Computed values

tetragonal Co2Cu (I4/mmm, no. 139); r²SCAN+rVV10; D(E) averaged from about 0.2 eV below to about 0.2 eV above EF: 0.752 states/eV per atom; mean Fermi velocity ⟨vF⟩: 4.284 10⁵ m/s; spin polarization ratio near the Fermi energy: -61.71 %; max. atomic spin moment ms: 1.892 μ_B
PtIrSi2 (Pmn21), +2% biaxial strain in the (001) plane; LDA; D(E) averaged from about 0.2 eV below to about 0.2 eV above EF: 0.136 states/eV per atom; energy relative to the unstrained structure: 13.14 meV/atom; average in-plane stress (σxx + σyy)/2 (tensile > 0): 7.163 GPa
ZrReSi (P-62m); TPSS; D(E) averaged from about 0.2 eV below to about 0.2 eV above EF: 0.265 states/eV per atom
gold; GGA-PBE; D(E) averaged from about 0.2 eV below to about 0.2 eV above EF: 0.292 states/eV per atom; mean Fermi velocity ⟨vF⟩: 13.27 10⁵ m/s; Hill-averaged shear modulus GH: 18.38 GPa; aggregate Young's modulus Y (VRH): 52.83 GPa; elastic stiffness constant C11: 154.2 GPa; elastic stiffness constant C12: 132.6 GPa; vs experimental value: shear modulus 27.9 GPa (polycrystal, cast block, average over directions, torsion), Young's modulus 78 GPa (293 K), C11 192.5 GPa (single crystal), C12 166 GPa (single crystal)
fcc cobalt metal; TPSS; D(E) averaged from about 0.2 eV below to about 0.2 eV above EF: 1.102 states/eV per atom; mean Fermi velocity ⟨vF⟩: 3.949 10⁵ m/s; spin polarization ratio near the Fermi energy: -73.17 %; max. atomic spin moment ms: 1.673 μ_B; vs experimental value: Co (cubic close-packed (fcc), nanocrystalline, Fm-3m): ordered moment 1.8 μB (film, 21.6 nm, for Co, 300 K, SQUID magnetometry)
AuSn2Sb2 (Aea2), +2% biaxial strain in the (001) plane, other dimensions held; GGA-PBE (remark: doubtful); D(E) averaged from about 0.2 eV below to about 0.2 eV above EF: 0.475 states/eV per atom
orthorhombic boron monophosphide (Fmm2, no. 42); PBE+D3(BJ); D(E) averaged from about 0.2 eV below to about 0.2 eV above EF: 0.030 states/eV per atom; ΔE relative to the WZ phase: 479.3 meV/atom
hexagonal BaVSe3 (P6_3/mmc, no. 194), (0001) in-plane biaxial strain of +2%, no out-of-plane cell relaxation; GGA-PBEsol; D(E) averaged from about 0.2 eV below to about 0.2 eV above EF: 0.810 states/eV per atom; spin polarization ratio near the Fermi energy: 74.25 %
orthorhombic CoCdH3 (Cmcm, no. 63), under an applied pressure of 4 GPa; optB88-vdW; D(E) averaged from about 0.2 eV below to about 0.2 eV above EF: 0.152 states/eV per atom
rhombohedral Mg3V2As3 (R32, no. 155); GGA-PBEsol; D(E) averaged from about 0.2 eV below to about 0.2 eV above EF: 0.449 states/eV per atom; spin polarization ratio near the Fermi energy: -9.23 %; max. atomic spin moment ms: 1.946 μ_B
orthorhombic SrZrPt2Ga2 (Imm2, no. 44), under an applied pressure of 0.5 GPa; GGA-PBE; D(E) averaged from about 0.2 eV below to about 0.2 eV above EF: 0.598 states/eV per atom
AgCu3InBi (P-6m2); r²SCAN; D(E) averaged from about 0.2 eV below to about 0.2 eV above EF: 0.305 states/eV per atom